Compound, Symmetry, Case, Theory, Remark, Result, experimental value
tetragonal Au1 Ca1 Ga1 Zn2, I4mm, -, r²SCAN, doubtful: two programs disagree under PBEsol, c-axis length 11.12 Å, -
rhombohedral Ca1 H1 Hg1 P1, R3̄m, -, GGA-PBEsol, doubtful, c-axis length 28.22 Å, -
hexagonal C1 Ge1, P6₃/mmc, -2.4% [0001] uniaxial strain, r²SCAN+rVV10, doubtful: two programs disagree under rev-vdW-DF2, c-axis length 7.034 Å, -
tetragonal Fe2 Si2 Th1, I4/mmm, -2.4% [100] uniaxial strain, r²SCAN, -, c-axis length 9.634 Å; theoretical density 8.615 g cm⁻³; mean nearest-neighbour distance 2.417 Å; shortest Fe–neighbor distance in the first coordination shell 2.250 Å; distance from iron to the furthest atom in its first coordination sphere 2.276 Å; avg. transverse strain εT 0.769 %, "unstrained Fe2 Si2 Th1 (I4/mmm): a = 4.038, c = 9.82 Å (diffraction)"
WC, P4/nmm, +0.75% biaxial strain in the (100) plane, r²SCAN, -, c-axis length 4.592 Å; theoretical density 15.37 g cm⁻³; mean nearest-neighbour distance 2.170 Å; shortest W–neighbor distance in the first coordination shell 2.170 Å; distance from tungsten to the furthest atom in its first coordination sphere 2.319 Å; lattice strain Δd/d0 of the (100) planes -0.576 %, "unstrained WC (P-6m2): density 15.8 g/cm³ (ceramic, sintered)"
rhombohedral Rb1 Se2 Yb1, R3̄m, (0001)-plane biaxial strain: +0.5%, HSE, -, c-axis length 23.74 Å; theoretical density 5.801 g cm⁻³; lattice strain Δd/d0 of the (0001) planes -0.299 %, "unstrained Rb1 Se2 Yb1 (R-3m): a = 4.137, c = 23.643 Å (single crystal, 200 K, single-crystal X-ray diffraction)"
trigonal Bi2 Se3, P31c, (101̄0)-plane biaxial strain: +2%, r²SCAN, -, c-axis length 7.619 Å; theoretical density 6.870 g cm⁻³; mean nearest-neighbour distance 2.703 Å; shortest Se–neighbor distance in the first coordination shell 2.676 Å; distance from selenium to the furthest atom in its first coordination sphere 3.111 Å; lattice strain Δd/d0 of the (101̄0) planes -1.325 %, "unstrained Bi2 Se3 (tetradymite, R-3m): density 7.51 g/cm³"
TiWRu3Co3, P-4m2, -1% biaxial strain in the (100) plane, r²SCAN, -, c-axis length 7.317 Å; theoretical density 11.71 g cm⁻³; mean nearest-neighbour distance 2.559 Å; shortest Ti–neighbor distance in the first coordination shell 2.627 Å; distance from titanium to the furthest atom in its first coordination sphere 2.689 Å; lattice strain Δd/d0 of the (100) planes 1.218 %, -
rhombohedral Cd1 Cr2 O6 V1, R3, +1% [112̄0] uniaxial strain, r²SCAN, -, c-axis length 13.74 Å; theoretical density 5.771 g cm⁻³; distance from oxygen to the furthest atom in its first coordination sphere 2.155 Å; avg. transverse strain εT -0.311 %, -
tetragonal Co4 Ni4 Pt1, I4/mmm, -2.4% [100] uniaxial strain, r²SCAN, -, c-axis length 3.621 Å; theoretical density 11.07 g cm⁻³; mean nearest-neighbour distance 2.391 Å; shortest Ni–neighbor distance in the first coordination shell 2.414 Å; distance from nickel to the furthest atom in its first coordination sphere 2.596 Å; avg. transverse strain εT 0.699 %, -
tetragonal Ba2 Cu1 Fe1 O3 S1, P4/nmm, (100)-plane biaxial strain: -3.6%, r²SCAN, -, c-axis length 15.92 Å; theoretical density 6.170 g cm⁻³; mean nearest-neighbour distance 2.217 Å; shortest O–neighbor distance in the first coordination shell 1.878 Å; distance from oxygen to the furthest atom in its first coordination sphere 2.091 Å; lattice strain Δd/d0 of the (100) planes 3.433 %, -
monoclinic K1 Li1 Pb2 S3, Cm, -, GGA-PBEsol, doubtful, c-axis length 7.690 Å, -